Mn2Co3Ge (P63/mmc): calculated and measured properties

### Lattice constant a
| source | value | notes |
|---|---|---|
| GGA-PBEsol | 4.71 Å | calculated |
| experiment | 4.803 Å | X-ray diffraction |

### Lattice constant c
| source | value | notes |
|---|---|---|
| GGA-PBEsol | 7.421 Å | calculated |
| experiment | 7.739 Å | λ1, MgZn2 type |